FeVO4 (Pc); r2SCAN+U; volume: 10.5 Å³ per atom [expt.: FeVO4 (Cmcm): volume 11.86 Å³/atom (diffraction)]
CoPd3As2(11-23) (P-62m), ISPIN = 1; r²SCAN; surface energy: 1.09 J/m²
K2CuMn2(SH)S3 (Pmc2_1); r²SCAN; bulk modulus: 24 GPa
Na2HfS3 (C2/c); r2SCANh; net moment: 0.00 μB per atom
Cr2Te3 (P-31c); r²SCAN; self-consistent anisotropy field in r2SCAN: 4.4 T; self-consistent magnetic hardness κ in r2SCAN: 2.01; self-consistent bound on the energy product in r2SCAN: 60 kJ/m³; magnetisation μ0M in r2SCAN: 0.55 T
Mo4NH2(100) (Pbam); r²SCAN; work function: 4.80 eV
BiRuO4 (P2/c); r²SCAN; energy of formation: -1.17 eV per atom
CuCr4VS8 (F-43m), (110) surface; r²SCAN; surface energy: 0.88 J/m²
Ba3Pb2(BO3)3Cl (C222_1); r²SCAN; bulk modulus: 55 GPa
Cu4FeTiO6 (P1); r2SCAN+U; density: 5.47 g/cm³; energy above competing phases: 26 meV/atom
Mg2ZrO4 (P4_122); r²SCAN; energy of formation: -3.24 eV per atom
ordered CdTe0.875Se0.125 (F-43m); r2SCAN+rVV10; net moment: 0.00 μB per atom
NaAl(CO3)2 (R-3); HSE06; calculated least direct gap: 7.52 eV; density: 2.86 g/cm³; energy above competing phases: -69 meV/atom
Sr3ZrO5 (Pmc2_1); r²SCAN; calculated band gap: 3.66 eV
Fe2Pd3 (Cmcm); r²SCAN; bulk modulus: 172 GPa
Cr3TeSe2 (Cmcm); r2SCAN+rVV10; lead of parallel spins over the best other order: 30 meV per magnetic atom